Al5As6Ga(10-10) (space group P31m, no. 157), thickness t = 12.1 Å / HSE06@PBE / computed energy band gap 1.97 eV
GaAlSb2 (space group R3m), (11-20) surface, 8.8 Å film / PBE / avg. NN distance r_NN 2.677 Å / slab thickness d between the centres of the outermost atoms 7.202 Å / min. internuclear distance 2.665 Å
Al3Cu4(11-20) (space group R-3m, no. 166), thickness t = 5.4 Å / PBEsol / avg. NN distance r_NN 2.473 Å / slab thickness d between the centres of the outermost atoms 4.321 Å / min. internuclear distance 2.393 Å
CIn (space group Fm-3m, no. 225), neutral native In interstitial (In_i), 32-atom simulation cell / r2SCAN / greatest distance moved by any host atom 0.563 Å
ScAlO3 (scandium orthoaluminate) (space group C2/m, no. 12) / rigid-ion Morse (force field) / volume 10.9 Å³ per atom; vs expt.: ScAlO3 (Pnma): volume 9.30 Å³/atom (293 K, diffraction)
AgAl3 (space group C2/m), Au substituting for Ag, 1 in 9 / r2SCAN (remark: doubtful: it includes the strain energy of another functional's geometry) / substitutional energy -0.54 eV
GeN4Si2 (space group R3m, no. 160) / PBEsol (remark: doubtful: it includes the strain energy of another functional's geometry) / formation energy per atom -0.76 eV per atom
CdMg4O7Zn2 (space group C2/m, no. 12) / PBE / formation energy per atom -2.00 eV per atom
HfO2 (hafnium(IV) oxide) (space group Pbca, no. 61), (001) slab, thickness t = 10.1 Å / PBEsol / CBM depth below vacuum 3.87 eV; vs expt.: HfO2 (phase not stated): electron affinity 2.7 eV
Pt3ZnO6 (space group Cmmm), neutral H interstitial, 30-atom cell, from the pure elements / SevenNet-l3i5 (machine-learned potential) / formation enthalpy 0.83 eV
marcasite iron ditelluride / PBEsol / density of states within about 0.2 eV of the Fermi energy 0.126 states/eV per atom
rutile tin(IV) oxide(100) (space group P4_2/mnm, no. 136), thickness t = 7.2 Å / HSE06@PBE / CBM depth below vacuum 6.21 eV; vs expt.: SnO2 (P42/mnm): electron affinity 4.5 eV
ilmenite cadmium metastannate (space group R-3, no. 148) / MS2 / electron band mass 0.18 m0
Co2P2Sr(101) (space group I4/mmm, no. 139), thickness t = 10.6 Å / PBEsol / computed energy band gap 0.00 eV
ThCr2Si2-type As2BaRh2(101) (space group I4/mmm, no. 139), thickness t = 3.8 Å / PBEsol / avg. NN distance r_NN 2.539 Å / slab thickness d between the centres of the outermost atoms 2.600 Å / min. internuclear distance 2.347 Å
AuI4Li (space group P2_1/c, no. 14), freestanding sheet, 1 layer thick / PET-MAD-S 1.6 (machine-learned potential) (remark: doubtful: it includes the strain energy of another functional's geometry) / formation energy per atom -0.66 eV per atom